{"formula": "CuV", "sg": "P4/mmm", "case": "cell parameters taken from VRh", "xc": "DFT-PBEsol", "B_0 [GPa]": 128}
{"formula": "Zr2SnC", "sg": "P63/mmc", "case": "on the lattice of Zr2GeC", "xc": "DFT-PBEsol", "B_0 [GPa]": 208}
{"formula": "MnNiPd4", "sg": "P-1", "xc": "MACE-MPA-0 (machine-learned potential)", "B_0 [GPa]": 148}
{"formula": "AuCo2InSn4", "sg": "P-3m1", "xc": "DFT-PBEsol", "B_0 [GPa]": 99}
{"formula": "TiMo", "sg": "Fd-3m", "xc": "DFT (r2SCAN)", "B_0 [GPa]": 185}
{"formula": "NiAs-type NbS", "sg": "P63/mmc", "case": "started as NiAs type", "xc": "DFT (r2SCAN)", "B_0 [GPa]": 188}
{"formula": "Br2S2Zr", "sg": "C2/m", "xc": "PET-OMAD-S+D3(BJ) (machine-learned potential)", "B_0 [GPa]": 27}
{"formula": "CoRu2Si", "sg": "F-43m", "case": "cell parameters taken from Fe2CoSi", "xc": "DFT (r2SCAN)", "B_0 [GPa]": 476}
{"formula": "N8Nb3Ta5", "sg": "Amm2", "xc": "DFT (r2SCAN)", "B_0 [GPa]": 349}
{"formula": "AgGa2NaS4", "sg": "I-42m", "xc": "MACE-MPA-0 (machine-learned potential)", "B_0 [GPa]": 51}
{"formula": "AuI", "sg": "Cmcm", "xc": "PET-OMAD-S+D3(BJ) (machine-learned potential)", "B_0 [GPa]": 26, "measured": "AuI (P42/ncm): bulk modulus = 18.1 GPa (295 K, synchrotron powder XRD in a diamond-anvil cell to 3.3 GPa)"}
{"formula": "AlAs2In2P", "sg": "Imm2", "xc": "DFT-PBEsol", "B_0 [GPa]": 65}
{"formula": "K2CaH4", "sg": "I4/mmm", "xc": "SevenNet-0 (machine-learned potential)", "B_0 [GPa]": 20}
{"formula": "As3Ga5PSb", "sg": "Imm2", "xc": "DFT (r2SCAN)", "B_0 [GPa]": 70}
{"formula": "C4HfTi2", "sg": "Immm", "xc": "MACE-MPA-0 (machine-learned potential)", "B_0 [GPa]": 286}
{"formula": "P2Se3", "sg": "P-3m1", "xc": "DFT (LDA)", "B_0 [GPa]": 48}
{"formula": "Fe3Au8", "sg": "C2/m", "xc": "DFT-PBEsol", "B_0 [GPa]": 171}
{"formula": "Bi2Ir", "sg": "C2/m", "xc": "DFT (r2SCAN)", "B_0 [GPa]": 43}
{"formula": "B6LaRu12", "sg": "R-3m", "xc": "DFT (r2SCAN)", "B_0 [GPa]": 260}
{"formula": "Ga4AsSb3", "sg": "I-42m", "xc": "DFT-PBEsol", "B_0 [GPa]": 56}
{"formula": "Hf3N7V4", "sg": "C2/m", "case": "cell parameters taken from Hf3Nb4N7", "xc": "DFT (r2SCAN)", "B_0 [GPa]": 140}
{"formula": "CdY", "sg": "Pm-3m", "case": "cell parameters taken from ZnY", "xc": "optB88-vdW", "B_0 [GPa]": 106}
{"formula": "MoNV2", "sg": "P4/nmm", "xc": "DFT-PBEsol", "B_0 [GPa]": 270}
{"formula": "AsLaPt5", "sg": "P4/mmm", "xc": "DFT-PBEsol", "B_0 [GPa]": 181}
{"formula": "Li2S3SeTa2", "sg": "P3m1", "xc": "DFT (r2SCAN)", "B_0 [GPa]": 87}
{"formula": "Al2CS", "sg": "I-42d", "xc": "PBEsol+D3", "B_0 [GPa]": 120}
{"formula": "Bi4S4Sn", "sg": "C2/m", "xc": "PET-OMat-S (machine-learned potential)", "B_0 [GPa]": 28}
{"formula": "Ba2GaO6Sb", "sg": "Fm-3m", "xc": "PET-MAD-S 1.6 (machine-learned potential)", "B_0 [GPa]": 155}
{"formula": "SnSi5N8", "sg": "Pm", "xc": "GFN1-xTB (tight binding)", "B_0 [GPa]": 147}
{"formula": "B4Co3Fe", "sg": "Pm", "xc": "PET-OMat-S (machine-learned potential)", "B_0 [GPa]": 291}
{"formula": "Pd3Si4", "sg": "C2/m", "xc": "SevenNet-0 (machine-learned potential)", "B_0 [GPa]": 136}
{"formula": "Au4MnSe4", "sg": "I-42m", "xc": "DFT-PBEsol", "B_0 [GPa]": 67}